Task: estimate the r2SCAN+D4 result for Mo2TeSe3 (Cmce).
Answer: mean atomic volume 22.1 Å^3/atom

Q: What does r2SCAN+rVV10 give for tetragonal Hg5Te4S (I-4)?
A: The mean atomic volume is 32.7 Å^3/atom.

Q: What does HSE06 give for orthorhombic AgMg2GaS4 (Pmn2_1)?
A: The mean atomic volume is 22.3 Å^3/atom.

Task: estimate the HSE06+D3 result for KAlTe2 (C2/c).
Answer: mean atomic volume 33.0 Å^3/atom

Q: What does r2SCAN give for LiRh3Zn4 (I4/mmm)?
A: The mean atomic volume is 13.2 Å^3/atom.

Experimentally, PrNi2Si2 (I4/mmm) has a volume of 15.72 Å³/atom (diffraction).
Q: What does r2SCAN give for tetragonal PrNi2Si2 (I4/mmm)?
A: The mean atomic volume is 15.8 Å^3/atom.

When CoNb2O6 (Pbcn) is measured, the volume is 11.32 Å³/atom (diffraction).
Q: What does HSE06 give for tetragonal cobalt niobate (P4_2/mnm)?
A: The mean atomic volume is 11.4 Å^3/atom.

Q: What does r2SCAN give for monoclinic Dy2RuGe2 (C2/m)?
A: The mean atomic volume is 20.4 Å^3/atom.